Simulation summary

Calculations on the (100) surface of Co2NiSi6 [I4/mmm] (5.6 Å film) with DFT-PBEsol yield a surface energy of 1.9 J m⁻².
Calculations on neutral interstitial tellurium in In8TeSSe6 [#8] (32-atom supercell, elemental reference states) with PBE+D3(BJ) yield a formation energy of 1.3 eV.
With DFT (LDA), we obtain for the (101) surface of ZnIn2 [I4/mcm] (8.6 Å film) a calculated E_g of 0.0 eV.
Calculations on a neutral vacancy on the oxygen sublattice (4-fold site) in CsAlMo2O8 [#164] (36-site supercell) with DFT-PBEsol yield an average outward breathing displacement of the defect's nearest neighbours of 0.261 Å and a maximum host-atom displacement Δr_max of 0.261 Å.
Calculations on a neutral vacancy on the oxygen sublattice in akimotoite (MgSiO3) (40-atom supercell, elemental reference states) with SevenNet-0 (machine-learned potential) yield a formation energy of 7.4 eV.
With DFT-PBEsol, we obtain for FeCoPtNi [#10] a lattice parameter along the a axis of 4.349 Å, a lattice parameter b of 2.627 Å, a unit cell dimension c of 4.406 Å and a β angle of the conventional unit cell of 107.9 deg.
With PW91, we obtain for Ga substituting for Ge (site 6 of 9) in Ge3Si [Cm] (11.1% Ga) a calculated gap between the highest occupied and lowest unoccupied levels of 0.000 eV.
With DFT-PBE, we obtain for GeCSi14 [#6] an average bond length from C to its 4 closest atoms of 2.064 Å and an average bond length from Ge to its 4 closest atoms of 2.393 Å.
Calculations on the (10-10) facet of hexagonal FeTe (d_slab = 14.3 Å) with DFT-PBE yield an average nearest-neighbor distance of 2.574 Å, a z_max − z_min of the slab's atomic positions of 13.18 Å and a minimum nearest-neighbour distance of 2.400 Å.
Calculations on the (110) facet of double perovskite Ba2ZnMoO6 (d_slab = 11.6 Å) with PBEsol0 yield a calculated direct gap E_g,dir of 3.914 eV.
Calculations on Mg7CdZn2S6Se4 [#1] with PET-OMat-S (machine-learned potential) yield a polycrystalline transverse sound velocity of 2.495 km/s and an elastic Debye temperature θ_D of 288.1 K.
With MEAM (force field), we obtain for fct CoPt a mean atomic volume of 13 A^3/atom. Measurements on CoPt (P4/mmm) find a volume of 13.34 Å³/atom (diffraction).
Calculations on neutral interstitial iridium in Rb2IrF6 [#164] (27-site supercell) with DFT-r2SCAN yield a total magnetic moment per cell of 4 μB and a maximum spin magnetic moment on a single atom of 0.811 μB.
Calculations on beta-Y2Si2O7 [C2/m] with revPBE yield a reciprocal of the direction-averaged inverse hole effective mass of 2.644 m_e.
Calculations on a neutral N vacancy (site 3 of 4) in HfTi2N3 [P2/m] (24-atom cell, from the pure elements) with r²SCAN+SOC (remark: doubtful: it includes the strain energy of another functional's geometry) yield a formation energy of 3.1 eV.
Calculations on the neutral carbon interstitial in YNbSi4 [#38] (30-site supercell) with DFT-PBEsol yield a N(E) within ~0.4 eV of E_F of 0.373 states/eV per atom.
Calculations on the (010) facet of Ga2AlPAs2 [#44] (d_slab = 11.9 Å) with DFT-PBEsol yield an average nearest-neighbor distance of 2.383 Å, a z_max − z_min of the slab's atomic positions of 10.36 Å and a minimum nearest-neighbour distance of 2.330 Å.
With DFT-HSE06, we obtain for the (110) facet of zinc-blende GaN [#216] (d_slab = 8.0 Å) a calculated direct gap E_g,dir of 2.699 eV. Experiment gives bulk GaN (zincblende, F-43m) a band gap of 3.3 eV (0 K, direct).
Calculations on Tl3SbS4 [#217] with PET-MAD-S 1.6 (machine-learned potential) yield a single-crystal elastic constant C11 of 42.43 GPa, a single-crystal elastic constant C12 of 12.38 GPa and a single-crystal elastic constant C44 of -1.41 GPa.
With DFT (LDA), we obtain for a (0001) slab of Rb3Bi (thickness ~12 Å, Cs replacing the outermost Rb atoms) an IP of 2.1 eV.
With DFT-PBE, we obtain for a fluorine-for-oxygen substitution (site 4 of 6) in Mg3CdZn2O6 [#156] (sublattice concentration 1/18) a lattice parameter along the a axis of 3.349 Å, a unit cell dimension c of 16.34 Å, a ⟨d_NN⟩ (dopant site, 4-fold coordination) of 2.294 Å and a ΔV_atom/V_atom of 1.755 %.
With MACE-MPA-0 (machine-learned potential), we obtain for Al5Sb3PAs [#1] a mean atomic volume of 26 A^3/atom.
With MACE-MPA-0 (machine-learned potential), we obtain for K2NO8I [I-4m2] a mean atomic volume of 20 A^3/atom.
Calculations on the (100) facet of In3Ga2P5 [#119] (d_slab = 4.1 Å) with PET-OMAD-S (machine-learned potential) yield a surface energy of 0.6 J m⁻².